AuGaMg2Sr in I4mm, tetragonal by PET-OMAD-S (machine-learned potential) (remark: without LO-TO splitting) => highest zone-center phonon 252 cm-1
AsLa2Se(0 0 1) slab in I41/amd, tetragonal, 9.1 Å thick film by DFT (r2SCAN) => work function 2.70 eV
ordered Ge0.375Sn0.5Si0.125 in I-42m, tetragonal by SevenNet-l3i5 (machine-learned potential) => volume 28.3 Å³/atom
PtS8Sn3 in P-3m1, trigonal by r2SCAN+D3(BJ) => electron effective mass 1.35 m_e
ordered Mg0.25Cd0.75S0.25Te0.75(11-20) slab in R3m, rhombohedral, 4.5 Å thick film by HISS => electron affinity 3.12 eV
CdMgSe3Zn in P3m1, trigonal, P_Se (next to 1 Cd and 3 Mg), 1/12 substitution by DFT-PBEsol => substitution energy 2.58 eV
Ba2Bi2Sn(0 0 1) slab in Immm, orthorhombic, 10.2 Å thick film by r2SCAN+SOC => work function 1.45 eV
NbWMo in C2/m, (110) surface, 7.8 Å film by DFT (r2SCAN) => mean distance to the nearest neighbour 2.618 Å, distance between the film's outermost nuclei 6.369 Å, shortest distance between two atoms 2.539 Å
uranium nitride in Fm-3m, cubic by hybrid DFT (HSE06) => density of states within about 0.4 eV of the Fermi level 0.728 states/eV per atom, spin polarisation near the Fermi level 42.86 %, largest spin moment on one atom 1.431 μB [experiment: ordered moment = 0.75 μB (rocksalt, for U, neutron diffraction)]
Mo3Se8Ti in Pmm2, orthorhombic, As_Se (site 3 of 4), 1/16 substitution by r2SCAN+rVV10 => substitution energy 1.53 eV
AgGa6Sn in P4/mmm by vdW-DF-cx => density of states within about 0.4 eV of the Fermi level 0.365 states/eV per atom
YRh2Ga2 in P4/nmm, (100) surface, 6.3 Å film by hybrid DFT (HSE06) => density of states within about 0.2 eV of the Fermi level 0.330 states/eV per atom
HfSTe in P21/m, monoclinic, neutral V_Hf, supercell of 24 atoms by HSE06+D3(BJ) => computed widest gap near the Fermi level 1.349 eV, computed gap between filled and empty levels 1.349 eV
ordered CaGe0.5Si0.5N2 in I-4, tetragonal, Bi_Si, 1/4 substitution by DFT (r2SCAN) => computed widest gap near the Fermi level 1.288 eV, computed gap between filled and empty levels 0.421 eV
CsKNaP in P-3m1, trigonal, neutral V_K, supercell of 32 atoms by PBEsol+D3 => net spin moment of the cell 0.952 μB, largest spin moment on one atom 0.204 μB
Rh4SbSn3Sr2 in P-4m2, tetragonal, neutral V_Sn (4-fold site), 30-atom supercell, referenced to the pure elements by r2SCAN+SOC (remark: doubtful: it includes the strain energy of another functional's geometry) => formation energy 1.76 eV